Computed values

- Li2Sr2Ni2N3 (space group I4/mmm): DFT (r2SCAN) atomic volume 16.2 Å³/atom
- pectolite (NaCa2Si3O8(OH)): DFT (r2SCAN) atomic volume 12.0 Å³/atom [experiment: volume 11.99 Å³/atom (diffraction)]